First-principles data

1. LaIr2Al2 (space group P4/nmm): r2SCAN meta-GGA volume per atom 18.9 Å³/atom
2. Cs3NiO6 (space group C2, No. 5): r2SCAN+U formation enthalpy -1.08 eV/atom
3. nickel antimonide (Ni3Sb) (space group I4/mmm, No. 139), NSP calculation: r2SCAN meta-GGA shear modulus 56.4 GPa, modulus of elasticity in tension 154 GPa
4. B3HNiW3 (space group Cmcm, No. 63): r2SCAN meta-GGA formation enthalpy -0.19 eV/atom
5. Ca2Cl3CuKO2 (space group Amm2, No. 38): r2SCAN meta-GGA site magnetic moment (max.) 0.51 Bohr magnetons, saturation magnetisation μ_0M_s 0.00 T, energy advantage of parallel spin alignment over the best alternative arrangement -91 meV per magnetic atom
6. hexagonal Bi2Ge2Te5 (space group P-3m1, No. 164): HSE06 hybrid DFT computed band-gap energy 0.98 eV
7. ClIrTe (space group P-3m1, No. 164): r2SCAN+D4 computed minimum direct energy gap 1.79 eV
8. NaAgSnSe2 (space group Pmn21): HSEsol computed band-gap energy 0.44 eV
9. D022 Al3Ta: r2SCAN meta-GGA formation enthalpy -0.37 eV/atom [experiment: formation enthalpy -26.1 kcal/mol (298 K)]
10. Cu2FeHfS4 (space group Pc): r2SCAN meta-GGA site magnetic moment (max.) 3.14 Bohr magnetons, saturation magnetisation μ_0M_s 0.00 T, modulus of the electron spin polarization P(E_F) 0.0 %, energy advantage of parallel spin alignment over the best alternative arrangement -173.5 meV per magnetic atom
11. O3SbTl (space group P6_3mc, No. 186): r2SCAN+rVV10 magnetic moment 0.00 Bohr magnetons per atom
12. magnesium nickel boride (Mg2Ni5B4) (space group Fmmm, No. 69): r2SCAN meta-GGA volume per atom 10.4 Å³/atom
13. Ti-Mo compound Ti8Mo (space group P-62m, No. 189): r2SCAN meta-GGA theoretical density 5.26 g/cm³, E_coh 4.74 eV/atom
14. gadolinium indium oxide (Gd3InO6) (space group C2/m, No. 12): r2SCAN meta-GGA theoretical density 8.10 g/cm³, E_compound − E_competing phases 33 meV atom⁻¹, E_coh 6.37 eV/atom
15. nickel boride (NiB) (space group Fm-3m, No. 225): DFT (PBE) magnetic moment 0.00 Bohr magnetons per atom
16. As2Ba2Cd2MnO2 (space group I4/mmm, No. 139): r2SCAN meta-GGA magnetic moment 0.00 Bohr magnetons per atom
17. Mn2NiPt (space group Pmmm): r2SCAN meta-GGA formation enthalpy -0.51 eV/atom
18. I7SbSi (space group P6_3, No. 173): r2SCAN+rVV10 formation enthalpy -0.36 eV/atom
19. Cs-Sr-Bi compound CsSrBi (space group Pnma, No. 62): r2SCAN+rVV10 shear modulus 10 GPa, modulus of elasticity in tension 26 GPa
20. barium palladium silicide (BaPd2Si2) (space group I4/mmm, No. 139): r2SCAN meta-GGA magnetic moment 0.00 Bohr magnetons per atom
21. ordered W0.75Mo0.25B (space group Pmm2, No. 25): r2SCAN meta-GGA formation enthalpy -0.41 eV/atom
22. Np3Ni4Ge4 (space group Immm): r2SCAN meta-GGA (remark: the magnetic order is undecided) site magnetic moment (max.) 3.55 Bohr magnetons, saturation magnetisation μ_0M_s 0.72 T, modulus of the electron spin polarization P(E_F) 42 %, energy advantage of parallel spin alignment over the best alternative arrangement 0.6 meV per magnetic atom
23. 3R-S2W (space group R3m, No. 160): HSE06 hybrid DFT computed minimum direct energy gap 2.35 eV [experiment: smallest direct gap 2.06 eV (3R, 77 K, A exciton transition energy, exciton binding not added)]
24. Ti-Ni-Ga compound TiNiGa (space group P6_3/mmc, No. 194): r2SCAN meta-GGA formation enthalpy -0.54 eV/atom
25. hafnium tin oxide (Hf2SnO6) (space group P2_1/c, No. 14): r2SCANh computed minimum direct energy gap 4.97 eV, theoretical density 9.11 g/cm³
26. silver zinc chloride (Ag2ZnCl4) (space group P2_1/m, No. 11): HSE06 hybrid DFT computed minimum direct energy gap 3.11 eV
27. TlVF6 (space group P42/mcm): r2SCAN meta-GGA formation enthalpy -2.77 eV/atom
28. Rb2CrO3 (space group C2/c): r2SCAN+U volume per atom 17.0 Å³/atom
29. CF3NO3P2 (space group P1, No. 1): r2SCAN+D4 volume per atom 15.2 Å³/atom
30. calcium vanadium nitride (Ca3VN3) (space group Cmcm, No. 63): r2SCAN+rVV10 volume per atom 15.7 Å³/atom [experiment: volume 16.04 Å³/atom (diffraction)]
31. antiperovskite Fe3GaN (space group Pm-3m): DFT (PBE) volume per atom 10.9 Å³/atom
32. lanthanum chromium nitride (LaCrN2) (space group P4/nmm, No. 129): DFT (PBE) magnetic moment 0.00 Bohr magnetons per atom